{"compound": "Zr4Al5B3", "space_group": "P-6m2", "method": "TM", "volume [Å³/atom]": 15.0}
{"compound": "Gd3Sc3TeO12", "space_group": "R3", "method": "r²SCAN", "volume [Å³/atom]": 12.8}
{"compound": "Rb2CaBrClI2", "space_group": "Immm", "method": "r²SCAN+D3(BJ)", "volume [Å³/atom]": 39.3}
{"compound": "BaMgCu2Si2", "space_group": "P-3m1", "method": "MACE-MPA-0 (machine-learned potential)", "volume [Å³/atom]": 20.1}
{"compound": "ZrNi5", "space_group": "Cmmm", "method": "GGA-PBEsol", "volume [Å³/atom]": 11.9}
{"compound": "BaZrAsPO8", "space_group": "Cm", "system": "biaxial ε∥ = -0.8%, (001) plane", "method": "GGA-PBEsol", "volume [Å³/atom]": 15.2}
{"compound": "HfIrCu", "space_group": "Cmcm", "system": "-1.5% biaxial strain in the (010) plane", "method": "HSE", "volume [Å³/atom]": 16.0}
{"compound": "Mg3Hf4Zr2", "space_group": "P-1", "system": "at 4 GPa", "method": "HISS", "volume [Å³/atom]": 22.1}
{"compound": "LaYOs2Ge2Si4", "space_group": "Amm2", "method": "r²SCAN", "volume [Å³/atom]": 18.4}
{"compound": "stannite Cu2HgSiTe4", "space_group": "I-42m", "method": "HSE", "volume [Å³/atom]": 28.2}
{"compound": "Nb2MoRu4Cu", "space_group": "P4/mmm", "method": "GGA-PBEsol", "volume [Å³/atom]": 14.4}
{"compound": "K2AcLaO4", "space_group": "P2/m", "method": "SOGGA", "volume [Å³/atom]": 18.9}
{"compound": "CdZnS2", "space_group": "R3m", "method": "Stillinger-Weber (force field)", "volume [Å³/atom]": 22.2}
{"compound": "AgAl4", "space_group": "C2/m", "method": "optPBE-vdW", "volume [Å³/atom]": 17.0}
{"compound": "NiAgAl2", "space_group": "R3m", "method": "EAM (force field)", "volume [Å³/atom]": 15.5}
{"compound": "Ga2Al2P3Sb", "space_group": "C2", "system": "P = 1.5 GPa", "method": "GFN1-xTB (tight binding)", "volume [Å³/atom]": 22.4}
{"compound": "BeCd2Te3", "space_group": "P3m1", "system": "biaxial ε∥ = -1.2%, (0001) plane", "method": "GGA-PBEsol", "volume [Å³/atom]": 29.5}
{"compound": "Al2NP", "space_group": "Pmc2_1", "method": "r²SCAN", "volume [Å³/atom]": 14.7}
{"compound": "antiperovskite Ti3AlN", "method": "PET-OMAD-S (machine-learned potential)", "volume [Å³/atom]": 13.6}
{"compound": "rock-salt indium(III) phosphide", "system": "uniaxial strain ε = -1.5% along [111]", "experiment": "unstrained InP (F-43m): volume 25.27 Å³/atom (diffraction)", "method": "revTPSS", "volume [Å³/atom]": 20.5}
{"compound": "HgCu4", "space_group": "I4/m", "system": "-1% uniaxial strain along [110]", "method": "GGA-PBEsol", "volume [Å³/atom]": 13.1}
{"compound": "CsNaSe", "space_group": "P4_2/mmc", "experiment": "CsNaSe (P4/nmm): volume 33.56 Å³/atom (diffraction)", "method": "GGA-PBEsol", "volume [Å³/atom]": 39.5}
{"compound": "Ag2CuAl3", "space_group": "Pm", "method": "PET-OMat-S (machine-learned potential)", "volume [Å³/atom]": 15.8}
{"compound": "Mg2ZnO3", "space_group": "Immm", "system": "uniaxial strain ε = -0.8% along [001]", "method": "rigid-ion Morse (force field)", "volume [Å³/atom]": 9.3}